Simulation summary

With r2SCAN+rVV10, we obtain for PtTaS₃Se (P3m1) a cell parameter a of 3.489 Å, a unit-cell edge length c of 11.45 Å, a theoretical density of 7.581 g/cm³ and an average nearest-neighbour interatomic distance of 2.449 Å.
With PBEsol, we obtain for Ni₃Pt₄Pd (I4/mmm) (ε_biax = +1.5% in the (110) plane) a cell parameter a of 3.815 Å, a unit-cell edge length c of 14.95 Å, a theoretical density of 16.23 g/cm³, an average nearest-neighbour interatomic distance of 2.623 Å, a shortest Pd–X distance (X in the first shell) of 2.661 Å and a maximum first-shell Pd–neighbour separation r_max of 2.734 Å.
Calculations on In₂BiYO₆ (P6̄m2) with HSE06 yield a cell parameter a of 3.664 Å, a unit-cell edge length c of 25.16 Å, a theoretical density of 7.078 g/cm³ and an average nearest-neighbour interatomic distance of 2.160 Å.
With PBEsol, we obtain for Fe₄MnTi (F4̄3m) a cell parameter a of 6.589 Å, a theoretical density of 7.574 g/cm³, an average nearest-neighbour interatomic distance of 2.458 Å, a shortest Mn–X distance (X in the first shell) of 2.731 Å and a maximum first-shell Mn–neighbour separation r_max of 2.853 Å.
With r2SCAN, we obtain for Ni₆Fe₅Si (C2/m) a cell parameter a of 12.24 Å, a unit cell dimension b of 5.066 Å, a unit-cell edge length c of 4.301 Å, a theoretical density of 8.214 g/cm³, an average nearest-neighbour interatomic distance of 2.448 Å and a lattice parameter β (conventional cell) of 91.10 deg.
Calculations on Hf2Te (C2/m) (+2% biaxial strain in the (001) plane) with r2SCAN yield a cell parameter a of 15.55 Å, a unit cell dimension b of 3.827 Å, a unit-cell edge length c of 9.953 Å, a theoretical density of 10.87 g/cm³, an average nearest-neighbour interatomic distance of 2.931 Å and a shortest Hf–X distance (X in the first shell) of 2.894 Å.
With PBEsol, we obtain for RuGe (C2/m) (uniaxial [001] strain of +1%) a cell parameter a of 11.59 Å, a unit cell dimension b of 3.821 Å, a unit-cell edge length c of 5.603 Å, a theoretical density of 9.599 g/cm³, an average nearest-neighbour interatomic distance of 2.495 Å and a shortest Ru–X distance (X in the first shell) of 2.460 Å.
With r2SCAN, we obtain for GeSi₅ (P3̄m1) (uniaxial [0001] strain of +1%) a cell parameter a of 3.868 Å, a unit-cell edge length c of 19.14 Å, a theoretical density of 2.854 g/cm³, an average nearest-neighbour interatomic distance of 2.374 Å, a shortest Si–X distance (X in the first shell) of 2.367 Å and a maximum first-shell Si–neighbour separation r_max of 2.411 Å.
With r2SCAN, we obtain for Al₂MoTi₃ (Cmmm) (ε_biax = -1.5% in the (100) plane) a cell parameter a of 4.570 Å, a unit cell dimension b of 13.37 Å, a unit-cell edge length c of 6.146 Å, a theoretical density of 5.191 g/cm³, an average nearest-neighbour interatomic distance of 2.677 Å and a shortest Mo–X distance (X in the first shell) of 2.651 Å.
Calculations on beta-tellurium(IV) oxide (uniaxial [001] strain of -1.6%) with HSE06+D3 yield a cell parameter a of 5.491 Å, a unit cell dimension b of 5.597 Å, a unit-cell edge length c of 12.15 Å, a theoretical density of 5.676 g/cm³, an average nearest-neighbour interatomic distance of 1.892 Å and a shortest O–X distance (X in the first shell) of 1.889 Å. Measurements on TeO2 (Pbca) find a = 5.464, b = 5.607, c = 12.035 Å (diffraction, on the paper's own axes). Measurements on unstrained TeO2 (tellurite, Pbca) find a density of 5.9 g/cm³ (specific gravity of mineral).
Calculations on TlPtSe (C2/m) with r2SCAN yield a cell parameter a of 12.98 Å, a unit cell dimension b of 3.748 Å, a unit-cell edge length c of 6.466 Å, a theoretical density of 10.13 g/cm³, an average nearest-neighbour interatomic distance of 2.600 Å and a lattice parameter β (conventional cell) of 94.55 deg.
With r2SCAN, we obtain for SnCuPd₂ (P4/mmm) (at 4 GPa) a cell parameter a of 3.977 Å, a unit-cell edge length c of 3.790 Å, a theoretical density of 10.95 g/cm³, an average nearest-neighbour interatomic distance of 2.747 Å and a minimum nearest-neighbour distance for Pd of 2.747 Å. In experiments on SnCuPd2 (cabriite) at ambient pressure, the density is 10.7 g/cm³.
With r2SCAN, we obtain for Ni₃O₄ (Cmmm) (ε_biax = +1.5% in the (001) plane) a cell parameter a of 5.918 Å, a unit cell dimension b of 8.008 Å, a unit-cell edge length c of 2.823 Å, a theoretical density of 5.959 g/cm³, an average nearest-neighbour interatomic distance of 1.921 Å and a shortest O–X distance (X in the first shell) of 1.879 Å.
With PBEsol, we obtain for Fe₄UC₄ (I4/m) a cell parameter a of 7.607 Å, a unit-cell edge length c of 3.035 Å, a theoretical density of 9.633 g/cm³ and an average nearest-neighbour interatomic distance of 1.927 Å.
Calculations on HfZrO4 (P-4m2) with PBEsol yield a cell parameter a of 3.569 Å, a unit-cell edge length c of 5.154 Å, a theoretical density of 8.440 g/cm³, an average nearest-neighbour interatomic distance of 2.067 Å, a shortest Zr–X distance (X in the first shell) of 2.073 Å and a maximum first-shell Zr–neighbour separation r_max of 2.073 Å.
With r2SCAN, we obtain for Ag₂W₂NbTa₃ (Pmm2) (at 3 GPa) a cell parameter a of 3.277 Å, a unit cell dimension b of 6.556 Å, a unit-cell edge length c of 6.350 Å, a theoretical density of 14.84 g/cm³, an average nearest-neighbour interatomic distance of 2.777 Å and a shortest W–X distance (X in the first shell) of 2.746 Å.
Calculations on GaCu₂Ni₃ (Cmmm) with r2SCAN yield a cell parameter a of 3.684 Å, a unit cell dimension b of 10.93 Å, a unit-cell edge length c of 3.338 Å, a theoretical density of 9.219 g/cm³ and an average nearest-neighbour interatomic distance of 2.460 Å.
With r2SCAN, we obtain for SnZrLaKO₆ (I4̄) (ε_biax = +2% in the (110) plane) a cell parameter a of 5.742 Å, a unit-cell edge length c of 8.467 Å, a theoretical density of 5.759 g/cm³, an average nearest-neighbour interatomic distance of 2.191 Å, a shortest K–X distance (X in the first shell) of 2.788 Å and a maximum first-shell K–neighbour separation r_max of 3.578 Å.
With r2SCAN, we obtain for eta-Sn₄Au (Ccce) (uniaxial [100] strain of +1.2%) a cell parameter a of 6.570 Å, a unit cell dimension b of 11.96 Å, a unit-cell edge length c of 6.521 Å, a theoretical density of 8.707 g/cm³, an average nearest-neighbour interatomic distance of 2.900 Å and a shortest Au–X distance (X in the first shell) of 2.900 Å. When Sn4Au (Ccce) is measured, a = 6.516 Å (298 K, Bond X-ray diffractometry, on the paper's own axes). When unstrained Sn4Au (η, PtSn4 type, Aea2) is measured, the density is 9.2 g/cm³.
With HSE06, we obtain for FeSbO₄ (ferric antimonate) (I4₁md) (ε_biax = -1.2% in the (001) plane) a cell parameter a of 6.465 Å, a unit-cell edge length c of 6.216 Å, a theoretical density of 6.177 g/cm³, an average nearest-neighbour interatomic distance of 1.964 Å, a shortest Fe–X distance (X in the first shell) of 1.957 Å and a maximum first-shell Fe–neighbour separation r_max of 2.081 Å. Experiment gives unstrained FeSbO4 (rutile, P42/mnm) a density of 6 g/cm³ (powder).
Calculations on MoSi2-type PdTi₂ (I4/mmm) with r2SCAN yield a cell parameter a of 3.104 Å, a unit-cell edge length c of 9.946 Å, a theoretical density of 7.008 g/cm³, an average nearest-neighbour interatomic distance of 2.735 Å, a shortest Pd–X distance (X in the first shell) of 2.735 Å and a maximum first-shell Pd–neighbour separation r_max of 2.735 Å. In the lab, it shows a = 3.09, c = 10.04 Å (C11b).
Calculations on Au₆MnHf (C2/m) (uniaxial [010] strain of +3.6%) with PBEsol yield a cell parameter a of 8.777 Å, a unit cell dimension b of 4.288 Å, a unit-cell edge length c of 8.264 Å, a theoretical density of 17.16 g/cm³, an average nearest-neighbour interatomic distance of 2.801 Å and a shortest Hf–X distance (X in the first shell) of 2.849 Å.
With r2SCAN, we obtain for Ge₆SnSSe₆ (R3m) a cell parameter a of 3.924 Å, a unit-cell edge length c of 75.76 Å, a theoretical density of 5.228 g/cm³ and an average nearest-neighbour interatomic distance of 2.637 Å.
With r2SCAN, we obtain for Pb₇S₅Se₂ (R3̄m) (at 2 GPa) a cell parameter a of 4.219 Å, a unit-cell edge length c of 72.33 Å, a theoretical density of 7.903 g/cm³, an average nearest-neighbour interatomic distance of 2.977 Å, a shortest S–X distance (X in the first shell) of 2.959 Å and a maximum first-shell S–neighbour separation r_max of 2.964 Å.